Computed values

1. paramelaconite (Cu$_4$O$_3$): AM05 volume 11.8 Å³ per atom; vs experimental value: volume = 12.09 Å³/atom (diffraction)
2. barium magnesium fluoride (Cmc2$_1$): MS2 volume 14.5 Å³ per atom; vs experimental value: volume = 14.50 Å³/atom (200 K, diffraction)
3. Tl2TeI6 (P21/c): r2SCAN+rVV10 a 7.682 Å, cell parameter along the b axis 8.340 Å, c-axis lattice parameter 13.541 Å, lattice parameter β 123.75 °; vs experimental value: a = 7.765, b = 8.174, c = 13.756 Å (X-ray powder diffraction, on the paper's own axes)
4. 1T-titanium ditelluride: vdW-DF2 volume 31.5 Å³ per atom; vs experimental value: volume = 26.76 Å³/atom (diffraction)
5. D024 Pd$_3$Hf (P6$_3$/mmc): DFT-PBEsol formation enthalpy -0.91 eV atom⁻¹; vs experimental value: formation enthalpy = -354 kJ/mol (powder, direct synthesis calorimetry)
6. zinc-blende InP (F-43m): DFT (LDA) orientation-averaged shear modulus G 33.9 GPa, orientation-averaged Young's modulus 87.8 GPa, isotropic Poisson's ratio 0.295, C11 100 GPa, C12 56.6 GPa, C13 56.6 GPa; vs experimental value: shear modulus = 34 GPa, Young's modulus = 93.8 GPa (zincblende, isotropic polycrystal average), Poisson's ratio = 0.36, C11 = 101.1 GPa, C12 = 57.3 GPa (zinc blende, 300 K)
7. cesium bismuth telluride (C2/m): optB88-vdW volume 37.9 Å³ per atom; vs experimental value: volume = 36.49 Å³/atom (293 K, diffraction)
8. Co2B (I4/mcm): BLYP a 4.992 Å, c-axis lattice parameter 4.380 Å; vs experimental value: a = 5.01, c = 4.21 Å (CuAl2 type (C16))
9. HgSb$_4$S$_8$ (C2/c): DFT-r2SCAN (remark: of the electrons alone, at long wavelengths) refractive index (RI) 2.97, optical birefringence 0.528
10. Zr$_5$Ge$_3$ (P6$_3$/mcm): RPBE formation enthalpy -0.78 eV atom⁻¹
11. V$_4$Ba$_3$O$_{13}$ (C2/c): r2SCAN+D4 static dielectric constant 9.6; vs experimental value: static permittivity = 9.6 (polycrystal, microwave dielectric measurement)
12. Hg$_3$Bi$_2$S$_2$Cl$_8$ (C2/m): MS2 formation enthalpy -0.76 eV atom⁻¹
13. B2 AlSc: DFT-r2SCAN a 3.370 Å; vs experimental value: a = 3.45 Å (CsCl type, 298 K)
14. magnesium tetraboride (Pnma): revTPSS calculated band gap 0.31 eV
15. KInTe$_2$O$_6$ (Pnma): r2SCAN, corrected for spin-orbit coupling calculated smallest valence-to-conduction band separation at the same k-point 3.34 eV
16. SnGa$_4$Se$_7$ (Pc), on the r2SCAN+rVV10 structure: PBEsol with ACBN0's U's calculated band gap 2.16 eV; vs experimental value: band gap = 2.55 eV
17. Nowotny–Juza lithium zinc nitride: PBE+D3 calculated smallest valence-to-conduction band separation at the same k-point 0.74 eV; vs experimental value: band gap = 1.98 eV (photoacoustic spectroscopy)
18. cubic scandium fluoride: r2SCAN+D3 orientation-averaged shear modulus G 44.1 GPa, orientation-averaged Young's modulus 115 GPa, isotropic Poisson's ratio 0.307, C11 262 GPa, C12 18.6 GPa, C13 18.6 GPa
19. Cu (Fm-3m): SCAN longitudinal wave velocity v$_l$ 5.05 km/s, S-wave velocity V$_S$ 2.52 km/s, θ$_D$ 368 K; vs experimental value: longitudinal speed of sound = 5.01 km/s (298 K), transverse speed of sound = 2250 m/s (polycrystal, ultrasonic), Debye temperature = 345 K (calorimetric)
20. Nb$_4$GaS$_8$ (F-43m): HSEsol formation enthalpy -1.20 eV atom⁻¹
21. B11 AuTi: r2SCAN-L a 3.334 Å, c-axis lattice parameter 6.149 Å; vs experimental value: a = 3.33 Å (TiCu type (B11), room-temperature phase)
22. cubic Laves phase Co$_2$Zr: MS2 a 6.918 Å; vs experimental value: a = 6.935 Å (MgCu2 type)
23. hafnium nickel tin half-Heusler: revPBE+D3 a 6.044 Å; vs experimental value: a = 6.084 Å (diffraction)
24. rocksalt calcium selenide: HSE06+D3 clamped-ion dielectric permittivity ε(∞) 5.07; vs experimental value: electronic permittivity = 5.1 (rock-salt)